Simulation summary

DFT (PBE) predicts that the (110) Ti2N2O surface (Cmc21, orthorhombic) (20.8 Å thin film) (remark: doubtful: the cells may differ in a second way, such as a distortion that only some of them made, so their differences needn't come from the stated change) has an electron affinity of 2.9 eV.
HSE06@PBE predicts that SnC2Si9 (P3, trigonal) has a theoretical band gap of 1.2 eV.
LAK gives Sn3SSe2 (P-3m1, trigonal) (remark: doubtful: the k-points may have missed a band edge, or a crossing of bands) a theoretical direct band gap of 0.432 eV.
DFT (PBEsol) gives the (010) surface of InAlGa2S6 (Cm) (3.7 Å film) a surface formation energy of 0.4 J m-2.
HSE06@PBE gives orthorhombic BaCl2 (Pnma) a theoretical direct band gap of 6.359 eV.
SCAN predicts that CuZnSTe (R3m, rhombohedral) has a density of states within about 0.4 eV of the Fermi energy of 0.358 states/eV per atom.
DFT (PBE) predicts that orthorhombic CrVO4 has a cell volume per atom of 12 Å³/atom. Experiment gives it a volume of 11.38 Å³/atom (diffraction).
r2SCAN meta-GGA predicts that Ge substituting for Ga (9-fold site) in Ti5Ga4 (P63/mcm) (1 in 16) has a density of states within about 0.4 eV of the Fermi energy of 0.946 states/eV per atom.
DFT (PBEsol) predicts that yttrium incorporated on the thorium sublattice (Y_Th) in ThWB4 (Cmmm, orthorhombic) (on 1 of 4 sublattice sites) has a density of states within about 0.4 eV of the Fermi energy of 0.282 states/eV per atom.
DFT (PBEsol) predicts that the (100) surface of GaAl4As5 (Imm2) (4.1 Å film) has an electron affinity of 3.7 eV.
rev-vdW-DF2 gives the (110) ScInN2 surface (P4/mmm, tetragonal) (9.1 Å thin film) (remark: doubtful: it includes the strain energy of another functional's geometry) a surface formation energy of 1.1 J m-2.
DFT-LDA gives a 2D sheet of 2H-WTe2 (layer number N = 1) an electron affinity of 3.7 eV.
DFT (PBE) predicts that a neutral vacant gallium site (Va_Ga) (site 2 of 2) in InGaAs2 (Amm2, orthorhombic) (32-atom host supercell, chemical potentials taken from the elemental phases) has a defect formation energy of 3.2 eV.
vdW-DF gives F substituting for O (4-fold site) in Ca4Al6O13 (I-43m) (1 in 26) a theoretical widest band gap in the vicinity of the Fermi level of 3.681 eV and a theoretical ε(lowest unoccupied) − ε(highest occupied) of 0.000 eV.
DFT (PBEsol) gives gallium incorporated on the zinc sublattice (Ga_Zn) in ZnSiN2 (R-3m, rhombohedral) (on 1 of 7 sublattice sites) a theoretical widest band gap in the vicinity of the Fermi level of 1.845 eV and a theoretical ε(lowest unoccupied) − ε(highest occupied) of 0.000 eV.
DFT (PBEsol) predicts that carbon incorporated on the nitrogen sublattice (C_N) (next to 3 Al and 1 In) in In2GaAl3N6 (Cm, monoclinic) (on 1 of 18 sublattice sites) has a net magnetic moment of the simulation cell (spin only) of 1 μ_B and a maximum site-projected spin moment of 0.297 μ_B.
BLYP gives FeB-type TiSi (Pnma) a density of states within about 0.2 eV of the Fermi energy of 0.322 states/eV per atom.
revPBE gives a (100) surface slab of GaAlO3 (with a thickness of about 12 Å, orientation given in the ordered crystal's own axes) an electron affinity of 3.6 eV.
SevenNet-0 (machine-learned potential) gives WO3 (P4/nmm) a C44 of 56.75 GPa, a ν_H of 0.292, a polycrystalline longitudinal elastic wave velocity v_l of 6.867 km/s, a polycrystalline transverse sound velocity of 3.719 km/s and an elastic-constant Debye temperature T_D of 507.3 K. Experiment gives WO3 (phase not stated) a Debye temperature of 380 K (1 to 55 K, calorimetric, heat capacity).
DFT (PBEsol) gives TiGa3O6 (R3) (remark: doubtful) a density of states within about 0.4 eV of the Fermi energy of 0.328 states/eV per atom and a spin polarization near the Fermi level of 88.76 %.
DFT (PBE) gives the (11-20) AlHfN2F surface (P-6m2, hexagonal) (10.0 Å thin film) a theoretical direct band gap of 0.514 eV.
PET-OMat-S+D3(BJ) (machine-learned potential) predicts that Al5Ga3Te2Se3S3 (P3m1, trigonal) has an incompressibility of 31 GPa.
PBE+D3(BJ) predicts that chlorine incorporated on the sulfur sublattice (Cl_S) (site 1 of 2) in NiPS3 (C2/m, monoclinic) (on 1 of 18 sublattice sites) has a unit cell dimension a of 5.773 Å, a lattice constant b of 9.990 Å, a cell length c of 6.543 Å, an average distance from the impurity site to its closest neighbour of 2.034 Å and a relative variation of the volume per atom of 1.795 %.
PBE+D3(BJ) gives a 2D sheet of SnSSe (Cm, monoclinic) (2 monolayers) (remark: doubtful) an electron affinity of 5.2 eV.